DFT results

Calculations on MoNi4 (I4/m) (+1.5% uniaxial strain along [110]) with DFT-r2SCAN yield a calculated band-gap energy of 0.0 eV. Experimentally, unstrained MoNi4 (I4/m) has a band gap of 0 eV (metallic, no gap). With DFT-HSE06, we obtain for WNbPt2 (Cmmm) a calculated band-gap energy of 0.0 eV. Calculations on orthorhombic AgGePd2Si2Y3 (No. 38) (+1% uniaxial deformation along [100]) with DFT-r2SCAN yield a calculated band-gap energy of 0.0 eV. Calculations on rhombohedral CdHgSe2 (No. 166) with DFT-PBEsol yield a calculated band-gap energy of 0.0 eV. Calculations on hexagonal GeSe (No. 194) (at p = 2 GPa) with DFT (LDA) yield a calculated band-gap energy of 0.0 eV. As measured, GeSe (orthorhombic, Pnma) at ambient pressure has a band gap of 1.1 eV (indirect). Calculations on orthorhombic InPRu2 (No. 63) (cell parameters taken from MgRu2P) with DFT-PBEsol yield a calculated band-gap energy of 0.0 eV. With DFT-HSE06, we obtain for rhombohedral AsGa2O7PSr (No. 146) a calculated band-gap energy of 5.0 eV. With SCAN, we obtain for trigonal AsGa3PSb (No. 156) a calculated band-gap energy of 0.0 eV. Calculations on rhombohedral GeO8PbS2 (No. 166) with TASK yield a calculated band-gap energy of 4.4 eV. With PBE0, we obtain for cubic As4GeS8 (No. 216) (at p = 4.5 GPa) a calculated band-gap energy of 2.2 eV. With WC, we obtain for orthorhombic CuHfPb (No. 62) (-2% equibiaxial strain in (100)) a calculated band-gap energy of 0.0 eV. Calculations on trirutile-type Bi2MgO6 (under biaxial strain of +2% in the (001) plane, other dimensions fixed) with DFT-HSE06 yield a calculated band-gap energy of 0.9 eV. In the lab, Bi2MgO6 (P42/mnm) shows a band gap of 1.8 eV (approximate, n-type conducting). Calculations on InGa3As3Bi (R3m) with DFT-HSE06 yield a calculated band-gap energy of 0.0 eV. Calculations on cubic CInYb3 (No. 221) with r2SCAN+rVV10 (remark: 4f levels left out) yield a calculated band-gap energy of 0.0 eV. With DFT (LDA), we obtain for orthorhombic CdPb3SSe3 (No. 44) (+2% uniaxial deformation along [100]) a calculated band-gap energy of 0.7 eV. Calculations on Ti6ScInN2 (P4/mmm) with DFT-HSE06 yield a calculated band-gap energy of 0.0 eV.